Calculated properties

Sr2AgO2Cl (R-3m)
functional: DFT (r2SCAN)
enthalpy of formation: -2.3 eV/atom

CoTi4S8 (C2/m)
functional: DFT (r2SCAN)
remark: doubtful
enthalpy of formation: -1.5 eV/atom

Sr2CdO3 (I4/mmm)
functional: MS2
remark: doubtful: it includes the strain energy of another functional's geometry
enthalpy of formation: -2.2 eV/atom

MnRu (Imma)
functional: BEEF-vdW
remark: doubtful: it includes the strain energy of another functional's geometry
enthalpy of formation: 0.1 eV/atom

Al2Cu3Ti (P63/mmc)
functional: optB88-vdW
remark: doubtful: it includes the strain energy of another functional's geometry
enthalpy of formation: -0.3 eV/atom

SrPdF6 (R-3)
functional: DFT-PBEsol
enthalpy of formation: -2.3 eV/atom

AlB4P3As2 (R3m)
functional: PET-MAD-S 1.6 (machine-learned potential)
enthalpy of formation: -0.2 eV/atom

IrRhBaSi2 (I-4m2)
functional: SCAN
remark: doubtful: it includes the strain energy of another functional's geometry
enthalpy of formation: -0.9 eV/atom

Co3Mo (P-6m2)
functional: rVV10
enthalpy of formation: 0.2 eV/atom
lab value: Co3Mo (P63/mmc): formation enthalpy -21.2 kJ/mol (298 K, solid-electrolyte emf data)

Na2CsAs (R3m)
functional: r2SCAN+D3(BJ)
remark: doubtful: it includes the strain energy of another functional's geometry
enthalpy of formation: -0.5 eV/atom

Pd4CdAg2 (Immm)
functional: hybrid DFT (HSE06)
enthalpy of formation: -0.3 eV/atom

AgCsC2 (P42/mmc)
functional: TM
enthalpy of formation: 0.4 eV/atom

SnAg2SiTe4 (Ama2)
functional: DFT (r2SCAN)
remark: doubtful: it includes the strain energy of another functional's geometry
enthalpy of formation: 0.0 eV/atom

Y2Mn2Ga2B (C2/m)
functional: DFT-PBEsol
enthalpy of formation: -0.4 eV/atom

SrGeS2 (P4/mmm)
functional: DFT (LDA)
enthalpy of formation: -1.2 eV/atom

Sn2GePb5 (Amm2)
functional: rSCAN
remark: doubtful: it includes the strain energy of another functional's geometry
enthalpy of formation: 0.2 eV/atom

Mg2PbCdO4 (Pmm2)
functional: DFT (r2SCAN)
remark: doubtful: it includes the strain energy of another functional's geometry
enthalpy of formation: -1.8 eV/atom

NbTaBa2O6 (P4/mmm)
functional: TPSS
remark: doubtful: it includes the strain energy of another functional's geometry
enthalpy of formation: -2.9 eV/atom

TiTlLiF6 (P312)
functional: DFT (r2SCAN)
enthalpy of formation: -3.3 eV/atom

Pd4La3Si4 (Immm)
functional: hybrid DFT (HSE06)
enthalpy of formation: -1.1 eV/atom

Nb2YKO6 (I-42m)
functional: DFT (LDA)
enthalpy of formation: -3.1 eV/atom

LiSb3O4Br2 (Amm2)
functional: PBEsol+D3(BJ)
remark: doubtful: it includes the strain energy of another functional's geometry
enthalpy of formation: -1.5 eV/atom

MgCdGe2As4 (C2), C2 order
functional: optB88-vdW
remark: doubtful: it includes the strain energy of another functional's geometry
enthalpy of formation: -0.2 eV/atom

PbCo4Sc5 (P4/mmm)
functional: PET-OMat-S (machine-learned potential)
enthalpy of formation: -0.4 eV/atom

Al4InBP6 (Cm)
functional: rMS-RPBEl
enthalpy of formation: -0.4 eV/atom

MgSnS2 (Pmm2)
functional: rSCAN
remark: doubtful: it includes the strain energy of another functional's geometry
enthalpy of formation: -1.0 eV/atom

RhNaSe2 (R-3m)
functional: DFT-PBEsol
enthalpy of formation: -0.7 eV/atom

In2AuNi2Pd (Cmmm)
functional: DFT (r2SCAN)
enthalpy of formation: -0.1 eV/atom

In3NAs2 (P3m1)
functional: DFT-PBEsol
enthalpy of formation: 0.1 eV/atom

Pt3Hf2Ca (P4/mmm)
functional: DFT-PBEsol
enthalpy of formation: -1.0 eV/atom

V4CrTe4 (I4/m)
functional: BLYP
remark: doubtful: it includes the strain energy of another functional's geometry
enthalpy of formation: -0.2 eV/atom

WC-type ZrSe (P-6m2)
functional: RPA@r2SCAN
remark: doubtful: it includes the strain energy of another functional's geometry
enthalpy of formation: -1.6 eV/atom